We ran r2SCAN+U on monoclinic CoO<sub>8</sub>PbSe<sub>2</sub> [C2/m] and found that its average volume per atom is 14.4 Å³ per atom.

When monoclinic CuPd<sub>3</sub>Sb [P2<sub>1</sub>/m] is calculated with r2SCAN, the R at λ = 450 nm is 50 %, the R at λ = 550 nm is 57 %, the R at λ = 633 nm is 60 % and the R at λ = 650 nm is 61 %.

When triclinic C<sub>24</sub>H<sub>36</sub>CoN<sub>2</sub>O<sub>8</sub> [P1] is calculated with r2SCAN+rVV10 shifted to the HSE06 gap, the n (λ = 589 nm, E at 4° to b) is 1.55, the refractive index at 589 nm in a direction 40° from the a axis is 1.60 and the n at 589 nm along the indicatrix axis 37° from the crystallographic c axis is 1.61.

Experiment gives LaZnAsO (tetragonal ZrCuSiAs-type, P4/nmm) a band gap of 1.5 eV (quoted from earlier work). When LaZnAsO [R-3m] is calculated with r2SCAN, the calculated band gap is 1.25 eV.

When tetragonal Ge<sub>3</sub>HfLa<sub>2</sub>Rh<sub>4</sub> [P-4m2] is calculated with r2SCAN, the C<sub>11</sub> is 196 GPa, the C<sub>12</sub> is 105 GPa, the C<sub>13</sub> is 112 GPa, the C<sub>33</sub> is 186 GPa, the C<sub>44</sub> is 41.6 GPa and the C<sub>66</sub> is 66.4 GPa.

We ran r2SCAN on hexagonal Ca<sub>2</sub>Mg<sub>6</sub>Y [P6/mmm] and found that its d<sub>NN</sub>(Mg–Mg) is 3.01 Å, its distance between the nearest yttrium and magnesium atoms is 3.48 Å and its d<sub>NN</sub>(Ca–Ca) is 3.49 Å.

We ran r2SCAN on tetragonal NiRh<sub>9</sub>V<sub>2</sub> [P4/mmm] and found that its plasma energy ħω_p is 3.92 eV, its r.m.s. Fermi speed is 3.02 ×10⁵ m/s, its bulk resistivity × electron mean free path is 11.1 ×10⁻¹⁶ Ω m², its smallest intraband plasma frequency is 3.70 eV, its Drude plasma energy (maximum over directions) is 4.03 eV and its ρ × λ (best axis) is 10.4 ×10⁻¹⁶ Ω m².

We ran r2SCAN+rVV10 on orthorhombic Cl<sub>2</sub>S<sub>2</sub>SmY [Pmm2] and found that its hole density-of-states effective mass is 1.8 m0, its effective DOS N<sub>v</sub> (T = 300 K) is 6.2e+19 cm⁻³ and its energy separation between the two highest valence bands is 0.15 eV.

We ran HSE06 on monoclinic Cr<sub>2</sub>Na<sub>3</sub>SbTe<sub>6</sub> [C2/m] and found that its calculated minimum direct band gap is 0.62 eV and its bandgap calculated with spin–orbit coupling (SOC) is 0.57 eV.

We ran r2SCAN on tetragonal GaRh<sub>3</sub>Zn<sub>2</sub> [P4/mmm] and found that its 4d orbital population per Rh atom (occupied states) is 8.6, its DOS-weighted average of E − E<sub>F</sub> over occupied Rh 4d states is -2.21 eV, its 3d orbital population per Zn atom (occupied states) is 10, its DOS-weighted average of E − E<sub>F</sub> over occupied Zn 3d states is -6.82 eV, its 4s orbital population per Ga atom (occupied states) is 1.0 and its DOS-weighted average of E − E<sub>F</sub> over occupied Ga 4s states is -7.46 eV.

When CaWO4·2H2O [C2/c] is calculated with r2SCAN+rVV10, the formation enthalpy is -1.93 eV/atom.

We ran r2SCAN+rVV10 shifted to the HSE06 gap on CsCaDyBr6 [P-31c] (remark: 4f levels left out) and found that its threshold energy for direct absorption of 1 per micrometer is 6.00 eV, its calculated absorption onset energy minus bandgap is 0.02 eV, its threshold energy for direct absorption of 10 per micrometer is 6.08 eV, its direct optical absorption coefficient α at λ = 589 nm is 0.00 per μm and its η<sub>max</sub> of an ideal 0.5 μm thick solar cell (direct transitions only) is 0.0 %.

We ran r2SCAN on orthorhombic ClLaNb<sub>2</sub>O<sub>6</sub> [Pnma] and found that its C<sub>11</sub> is 156 GPa, its C<sub>12</sub> is 57.3 GPa, its C<sub>13</sub> is 90.9 GPa, its C<sub>22</sub> is 282 GPa, its C<sub>23</sub> is 72.2 GPa and its C<sub>33</sub> is 158 GPa.

When orthorhombic IrZn<sub>2</sub> [Cmcm] is calculated with r2SCAN, the 5d orbital population per Ir atom (occupied states) is 8.6, the DOS-weighted average of E − E<sub>F</sub> over occupied Ir 5d states is -2.41 eV, the 3d orbital population per Zn atom (occupied states) is 10 and the DOS-weighted average of E − E<sub>F</sub> over occupied Zn 3d states is -7.25 eV.

When tetragonal HfNbP<sub>2</sub>Si<sub>2</sub> [P4mm] is calculated with r2SCAN, the d<sub>NN</sub>(Si–Si) is 2.45 Å, the distance between the nearest niobium and phosphorus atoms is 2.63 Å and the distance between the nearest hafnium and phosphorus atoms is 2.64 Å.

We ran r2SCAN on monoclinic AlMn<sub>3</sub>Sc<sub>2</sub> [C2] and found that its d<sub>NN</sub>(Mn–Mn) is 2.57 Å, its distance between the nearest manganese and aluminum atoms is 2.65 Å and its distance between the nearest scandium and aluminum atoms is 3.02 Å.

When tetragonal GaPt<sub>2</sub>V [P4/mmm] is calculated with r2SCAN, the unscreened Drude plasma energy is 3.29 eV, the minimum Drude plasma frequency over polarization directions is 2.53 eV, the lowest plasmon energy is 12.62 eV, the solar absorptance at zero transmittance is 43 %, the T<sub>lum</sub> (film thickness 10 nm) is 18 % and the hyperbolic spectral bandwidth Δ(ħω) is 0.00 eV.

When monoclinic CuKSe<sub>4</sub>U [P2<sub>1</sub>/m] is calculated with r2SCAN+rVV10, the 3p orbital population per K atom (occupied states) is 6.0, the DOS-weighted average of E − E<sub>F</sub> over occupied K 3p states is -13.61 eV, the 3d orbital population per Cu atom (occupied states) is 9.6, the DOS-weighted average of E − E<sub>F</sub> over occupied Cu 3d states is -2.49 eV, the 6d orbital population per U atom (occupied states) is 2.6 and the 5f orbital population per U atom (occupied states) is 2.8.

When scheelite-type Mo<sub>2</sub>NaO<sub>8</sub>Tm [I-4] is calculated with r2SCAN, the formation enthalpy is -2.64 eV/atom.

When Zr6Ga2C [P21/c] is calculated with r2SCAN, the formation enthalpy is -0.51 eV/atom.

When orthorhombic BiCGaY<sub>4</sub> [Cmcm] is calculated with r2SCAN, the worst-axis ρ<sub>0λ</sub> is 148 ×10⁻¹⁶ Ω m².

When monoclinic GeIrTe [P2<sub>1</sub>] is calculated with r2SCAN, the m<sub>e</sub>* at 5° from [10−1] is 0.93 m0, the m<sub>e</sub>* at 4° from [101] is 1.9 m0 and the electron effective mass along the b axis is 3.4 m0.

We ran r2SCAN+U on monoclinic Na<sub>2</sub>Mn(SeO<sub>4</sub>)<sub>2</sub>·2H<sub>2</sub>O [P2<sub>1</sub>/c] and found that its b-axis hole effective mass is 33 m0.

When orthorhombic IrMg<sub>2</sub>Sc<sub>3</sub> [Cmmm] is calculated with r2SCAN, the density of states at the Fermi level is 0.59 per eV per atom.